Q: What does DFT (PBEsol) give for zinc blende aluminium antimonide?
A: The longitudinal speed of sound in a polycrystal is 4.683 km/s, the transverse speed of sound in a polycrystal is 2.615 km/s and the elastic Debye temperature is 281.1 K.
As measured, AlSb (F-43m) has a longitudinal speed of sound of 4.91 km/s, a transverse speed of sound of 2.84 km/s and a Debye temperature of 292 K (zincblende, 300 K).

Q: What does DFT (PBEsol) give for tetragonal ordered CaSe0.5S0.5 [P4/mmm]?
A: The longitudinal speed of sound in a polycrystal is 5.675 km/s, the transverse speed of sound in a polycrystal is 3.380 km/s and the elastic Debye temperature is 386.7 K.

Task: estimate the DFT (PBEsol) result for tetragonal ordered Sc0.5In0.5N [P4/mmm] (under +3.6% shear between [001] and [110]).
Answer: longitudinal speed of sound in a polycrystal 7.363 km/s, transverse speed of sound in a polycrystal 4.289 km/s and elastic Debye temperature 621.0 K

Task: estimate the DFT (PBEsol) result for tetragonal AlBAs2 [P-4m2] (+0.5% uniaxial deformation along [100]).
Answer: longitudinal speed of sound in a polycrystal 6.413 km/s, transverse speed of sound in a polycrystal 3.786 km/s and elastic Debye temperature 475.8 K

Q: What does PET-OMAD-S (machine-learned potential) give for cubic LiMgPdSn [F-43m]?
A: The longitudinal speed of sound in a polycrystal is 4.386 km/s, the transverse speed of sound in a polycrystal is 2.323 km/s and the elastic Debye temperature is 303.2 K.

Q: What does DFT (PBEsol) give for stishovite (silicon(IV) oxide) [P4_2/mnm] (+2% uniaxial deformation along [100])?
A: The longitudinal speed of sound in a polycrystal is 11.49 km/s, the transverse speed of sound in a polycrystal is 7.048 km/s and the elastic Debye temperature is 1164 K.
Measurements on unstrained SiO2 (P42/mnm) find a longitudinal speed of sound of 11.78 km/s (polycrystal, ultrasonic). Measurements on unstrained SiO2 (stishovite, P42/mnm) find a transverse speed of sound of 7.16 km/s (300 K) and a Debye temperature of 1152 K (298 K).

Q: What does PET-OMAD-S (machine-learned potential) give for cubic ScAuSi [F-43m]?
A: The longitudinal speed of sound in a polycrystal is 4.820 km/s, the transverse speed of sound in a polycrystal is 2.380 km/s and the elastic Debye temperature is 297.6 K.